Li-Ta-Os-Pb compound LiTaOsPb (F-43m) by DFT-LDA -> average volume per atom 15.8 Å3/atom
Mg4Te3O (P-43m) by OFR2 -> average volume per atom 25.7 Å3/atom
Cs2KRbAu4Se4 (Imm2), +2% uniaxial strain along [100] by r²SCAN -> average volume per atom 35.2 Å3/atom
Ta-Ru-Al compound TaRuAl (Imma) by r²SCAN -> average volume per atom 15.2 Å3/atom
Rh-Cu-Al compound RhCuAl2 (Fm-3m) by optB88-vdW -> average volume per atom 13.7 Å3/atom
CaPtSn2Si (calcium platinum tin silicide) (I4mm) by MS1 -> average volume per atom 22.5 Å3/atom
Zr-Mo-Cu compound Zr2MoCu (P4/mmm) by HSE -> average volume per atom 18.1 Å3/atom
CdRbSbBr3Cl3 (P1) by GGA-PBEsol -> average volume per atom 34.6 Å3/atom
Ca6SeTe5 (C2/m) by r2SCAN+D3(BJ)-ATM -> average volume per atom 30.8 Å3/atom
Al5P2As3 (I-4m2) by WC -> average volume per atom 21.9 Å3/atom
zirconium(IV) telluride (ZrTe2) (R-3m), under biaxial strain of -1% in the (0001) plane by rVV10 -> average volume per atom 32.0 Å3/atom
MgSiPBi (I212121) by GGA-PBEsol -> average volume per atom 25.7 Å3/atom
Ba2PdPtGe6 (barium palladium platinum germanide) (Amm2) by r²SCAN -> average volume per atom 21.8 Å3/atom
GaIn2BP3Sb (Amm2) by r²SCAN -> average volume per atom 22.3 Å3/atom
Pb3CdS3Se (R3m) by DFT-LDA -> average volume per atom 23.8 Å3/atom
SrBaS2O8 (R-3), external pressure of 10 GPa by r2SCAN+D3(BJ)+SOC -> average volume per atom 12.5 Å3/atom
Sc-Co-Zn compound ScCo4Zn (F-43m), +1.5% [111] uniaxial strain by GGA-PBEsol -> average volume per atom 12.4 Å3/atom
InAl4N5 (indium aluminum nitride) (Imm2), under biaxial strain of -1% in the (001) plane by PET-MAD-S 1.6 (machine-learned potential) -> average volume per atom 11.2 Å3/atom
Cd2Ge2AsP3 (C2), -2% [100] uniaxial strain by SG4 -> average volume per atom 22.5 Å3/atom
MnCoSi2 (P4/mmm) by HSE -> average volume per atom 10.2 Å3/atom
Ga (Cmcm) by optB88-vdW -> average volume per atom 20.0 Å3/atom [experiment: volume 18.68 Å³/atom (257 K, diffraction)]
Zn2CsBO3Cl2 (R32), under biaxial strain of -1% in the (0001) plane by HSE -> average volume per atom 23.2 Å3/atom
AuGaSe2 (gold gallium selenide) (I-42d) by r²SCAN -> average volume per atom 24.5 Å3/atom
Mg2CdZnTe4 (magnesium cadmium zinc telluride) (Pmm2) by HSE -> average volume per atom 32.9 Å3/atom
BaAu2P4 (barium gold phosphide) (Fddd) by r²SCAN -> average volume per atom 23.3 Å3/atom [experiment: volume 22.54 Å³/atom (293 K, diffraction)]
Si5C (I-4m2) by OFR2 -> average volume per atom 16.4 Å3/atom
Hf-Au-Zn compound Hf2Au3Zn (P4mm) by GGA-PBEsol -> average volume per atom 17.7 Å3/atom
Na2MgTiTe4 (sodium magnesium titanium telluride) (P2/m) by r2SCAN+SOC -> average volume per atom 27.8 Å3/atom
MgSr2TeO6 (C2/m) by GGA-PBEsol -> average volume per atom 12.4 Å3/atom
Cu2InGaO4 (copper indium gallium oxide) (C2/m) by r²SCAN -> average volume per atom 12.4 Å3/atom
K2Ba2BiSb (potassium barium bismuth antimonide) (P-4m2), under biaxial strain of -2.25% in the (100) plane by r²SCAN -> average volume per atom 46.6 Å3/atom
Li4K2AsSb (Pmm2) by GGA-PBEsol -> average volume per atom 24.9 Å3/atom